Computed values

Within PBEsol, hcp yttrium (P6_3/mmc) is found to have a ρ_ph(300 K) along c of 31.74 μΩ-cm, a λ_e-ph of 0.659 and an electron mean free path (EMFP) at 300 K of 2.222 nm. Experimentally, Y (P63/mmc) has a resistivity of 35.5 μΩ cm (along c, 295 K, handbook value) and an electron–phonon coupling constant of 0.3 (α).
Within r²SCAN, B11 TiAg (P4/nmm) (remark: doubtful) is found to have a ρ_ph(300 K) along c of 14.95 μΩ-cm and a λ_e-ph of 0.149.